Calculated properties

compound  symmetry  system  theory  remark  result  observed
beta-InSe  P6$_3$/mmc, hexagonal  2D form, 2-layer-thick film  HSEsol  -  calculated band gap 1.77 eV  bulk InSe (P63/mmc): band gap 1.28 eV
PtSi  -  slab model of the (100) surface, t ≈ 11 Å, outermost Si atoms replaced with Ge  DFT (PBEsol)  -  work function 4.82 eV  -
monoclinic ZrHfSe$_2$Te$_2$  C2/m, monoclinic  -  DFT-LDA  -  density of states within about 0.2 eV of the Fermi level 0.208 states/eV per atom  -
orthorhombic MoWSe$_4$  Pmma, orthorhombic  2D form, layer count 1  PET-OMAD-S+D3(BJ) (machine-learned potential)  -  cleavage energy 0.89 J/m2  -
monoclinic ZnHg$_3$Cd$_2$Te$_6$  Cm, monoclinic  -  SevenNet-l3i5 (machine-learned potential)  -  formation energy -0.31 eV/atom  -
rhombohedral Si$_5$CGe$_4$(11$\bar{2}$0)  R3m, rhombohedral  5.6 Å thick layer  PET-OMAD-S (machine-learned potential)  -  surface energy 0.88 J/m2  -
trigonal SnHfS$_2$Se$_2$  P3m1, trigonal  -  rev-vdW-DF2  -  lattice constant a 3.733 Å; lattice constant c 12.14 Å  -
Cd3SeTe2  C2  neutral Se vacancy, 24-atom cell, from the pure elements  optB88-vdW  doubtful: it includes the strain energy of another functional's geometry  formation energy 1.79 eV  -
WMoSi4  C2/m  (100) surface, 7.8 Å film  revPBE  -  calculated band gap 0.00 eV  -
tetragonal Sr$_2$SeS(110)  P4/mmm, tetragonal  9.3 Å thick layer  DFT (PBE)  -  surface energy 0.35 J/m2  -
monoclinic Cd$_4$LaNaP$_4$(100)  P2/m, monoclinic  21.0 Å thick layer  HSE06@PBE  -  ionization potential 4.58 eV  -
monoclinic SnGeSi$_6$O$_{16}$  C2/m, monoclinic  -  r2SCAN meta-GGA  -  mean distance from Sn to its 6 nearest neighbours 1.988 Å; mean distance from Ge to its 6 nearest neighbours 1.893 Å  -